- orthorhombic Sb4Se3S3 (No. 26): an optimally tuned hybrid with spin-orbit coupling calculated bandgap 1.36 eV [lab value: Sb4Se3S3 (alloy, Pnma): band gap = 1.33 eV (nanostructure, optical absorption)]
- orthorhombic Pb2SbF7 (No. 42): r2SCAN calculated bandgap 5.02 eV
- monoclinic AgTaSiO5 (No. 15): HSE06 calculated bandgap 4.26 eV
- triclinic Pd2Sc23Ga7O48 (No. 1): HSE06 calculated bandgap 2.25 eV
- monoclinic Mn15IrO48Cl16 (No. 6): HSE06+D3 calculated bandgap 2.10 eV
- monoclinic NaCuO2 (No. 12): HSE06 calculated bandgap 2.52 eV
- SiC (P63): GW (G0W0@r2SCAN) calculated bandgap 3.72 eV [lab value: SiC (6H): band gap = 3.02 eV (below 5 K)]
- HfZrO4 (P21/c): HSE06 calculated bandgap 5.31 eV
- triclinic EuLu6ZrMo12O48 (No. 1): PBE0 calculated bandgap 1.85 eV
- tetragonal LaIr2Si2 (No. 139): PBEsol calculated bandgap 0.00 eV [lab value: LaIr2Si2 (P4/nmm): band gap = 0 eV (a metal, no gap)]
- trigonal LiCuZnTe2 (No. 156): HSE06 calculated bandgap 1.52 eV
- rhombohedral Ba2SrTeO6 (No. 148): r2SCAN calculated bandgap 4.26 eV